Simulation summary

| Compound | Symmetry | Functional | Result | experiment |
|---|---|---|---|---|
| γ-MnS | - | r2SCAN+rVV10, averaged at 300 K | mean hole mass 3.46 mₑ | - |
| HgAlF4 | P-1 | HSE | theoretical band gap 4.36 eV | - |
| GaNi2Y2 | No. 71 | r²SCAN | formation energy -0.55 eV per atom | - |
| CCrN4V4 | No. 38 | PBEsol, harmonic | lowest optical phonon at Γ (negative if imaginary) by PBEsol 160 cm⁻¹; highest phonon at Γ without the LO shift by PBEsol 717 cm⁻¹; lowest phonon among the waves that double the cell (negative if imaginary) by PBEsol 81 cm⁻¹; most imaginary phonon (negative, or 0 if there is none) by PBEsol 0 cm⁻¹; top of the phonon spectrum by PBEsol 735 cm⁻¹; mean phonon frequency by PBEsol 485 cm⁻¹ | - |
| BiS3Sc | No. 62 | r²SCAN | formation energy -1.29 eV per atom | - |
| AlGaSb2 | No. 160 | HSE | theoretical least direct gap 0.99 eV | - |
| B16Ba7O31 | No. 5 | r²SCAN | electronic permittivity 2.64; lowest optical vibration at Γ 12 cm⁻¹; highest vibration at Γ, with the longitudinal shift 1566 cm⁻¹ | - |
| AlGa3Mg2Ni2 | No. 8 | r²SCAN | phonon-limited resistivity at 300 K 10.8 μΩ cm | - |
| h-BN | - | HSE | theoretical least direct gap 5.99 eV | BN (hexagonal layered, P63/mmc): smallest direct gap = 6.36 eV (film, 300 K, photocurrent excitation spectroscopy) |
| xenotime YPO4 | I41/amd | HSE | theoretical band gap 7.83 eV | optical gap = 8.55 eV (powder, 7 K, exciton peak in VUV luminescence excitation spectrum) |
| OsTi2 | No. 63 | GGA-PBEsol | volume 14.9 Å³ per atom | - |
| Sr3Si2N2 | P21/m | r²SCAN | density 3.77 g/cm³; energy above competing phases 97 meV/atom; cohesive energy 4.37 eV/atom; states at Fermi level 0.16 per eV per atom | - |
| Ga2Mg2Zn | No. 139 | r²SCAN | density 4.69 g/cm³; energy above competing phases 136 meV/atom; cohesive energy 2.14 eV/atom; states at Fermi level 0.32 per eV per atom | - |
| BrOTl3 | No. 51 | HSE | theoretical least direct gap 1.04 eV; theoretical band gap with spin-orbit coupling 0.94 eV | - |
| As4Ba3CuTa | No. 26 | HSE | theoretical band gap 1.63 eV | - |
| AgBiS2 | No. 166 | HSE | theoretical least direct gap 1.92 eV; density 7.07 g/cm³; energy above competing phases 14 meV/atom | AgBiS2 (matildite, P-3m1): density = 6.99 g/cm³ (calculated from cell, X-ray) |